ZrS2 [C2/m] by r2SCAN+D3(BJ) -> theoretical band-gap energy 1.24 eV [measured: ZrS2 (P-3m1): band gap = 1.82 eV]
beta-gallium oxide by PBEsol+D3(BJ) -> theoretical band-gap energy 2.19 eV [measured: band gap = 4.6 eV (β)]
SrSi2-type barium disilicide, +1% [001] uniaxial strain by GW (G0W0 from r2SCAN) (remark: doubtful) -> theoretical band-gap energy 0.31 eV [measured: unstrained BaSi2 (Pnma): band gap = 1.24 eV (diffuse reflectance)]
In3P2As [P-3m1], +0.5% uniaxial strain along [0001] by HSE -> theoretical band-gap energy 0.00 eV
IrAl [P4/mmm] by HSE -> theoretical band-gap energy 0.00 eV
tetragonal CsNaMg<sub>2</sub>P<sub>2</sub> [P4mm] by LDA -> theoretical band-gap energy 0.94 eV
Cd2HgS3 [P63mc] by r2SCANh -> theoretical band-gap energy 1.39 eV
rhombohedral BeZnSe<sub>2</sub> [R3m], +2% [0001] uniaxial strain by GGA-PBEsol -> theoretical band-gap energy 2.07 eV
CuAl2O4 [Fd-3m] by PBEsol+D3 -> theoretical band-gap energy 0.00 eV
ScBi2SbS6 [P1] by DD-PBE0 -> theoretical band-gap energy 2.31 eV
Ba2BiTaO6 [R-3], at 15 GPa by DSH -> theoretical band-gap energy 3.93 eV [measured: Ba2BiTaO6 (R-3): band gap = 3.2 eV (film, 40 nm, optical absorption)]
tetragonal Ti<sub>4</sub>ZrN<sub>4</sub> [I4/m], -3% equibiaxial strain in (001) by HSE -> theoretical band-gap energy 0.00 eV
monoclinic Cd<sub>5</sub>MgS<sub>6</sub> [C2/m] by HSE -> theoretical band-gap energy 1.43 eV
rhombohedral CsLaSeTe [R3m] by HSE -> theoretical band-gap energy 2.39 eV
monoclinic CaFe<sub>2</sub>I<sub>6</sub> [C2/m], fixed PbFe<sub>2</sub>I<sub>6</sub> cell by PBEsol+DMFT -> theoretical band-gap energy 2.62 eV
rhombohedral GaB<sub>3</sub>N<sub>3</sub>As [R3m] by LDA -> theoretical band-gap energy 0.00 eV
Cd4Mg2Se5Te [P3m1], at 0.5 GPa by GGA-PBEsol -> theoretical band-gap energy 0.21 eV
trigonal Ga<sub>3</sub>N<sub>2</sub>As [P3m1], -2% equibiaxial strain in (10-10) by PBEsol+D3(BJ) -> theoretical band-gap energy 0.00 eV
Fr2Cs3RbH6 [Cm] by HISS -> theoretical band-gap energy 3.46 eV
monoclinic Ba<sub>2</sub>SrIn<sub>2</sub>As<sub>2</sub>P<sub>2</sub> [Cm] by PBE0 -> theoretical band-gap energy 1.65 eV
ScAu2Cd [Fm-3m, no. 225], with the lattice vectors of CeAu2Cd by r²SCAN -> theoretical band-gap energy 0.00 eV
trigonal Hf<sub>2</sub>SnSSe<sub>5</sub> [P3m1], +1.6% [11-20] uniaxial strain by GLLB-SC -> theoretical band-gap energy 0.94 eV
HfMoGe [Pnma], +4.5% biaxial strain in the (100) plane, other dimensions held by GGA-PBEsol -> theoretical band-gap energy 0.00 eV
orthorhombic ordered Si<sub>0.5</sub>Ge<sub>0.5</sub>Cl<sub>2</sub> [Pmn2<sub>1</sub>], +1% equibiaxial strain in (100) by r²SCAN -> theoretical band-gap energy 2.22 eV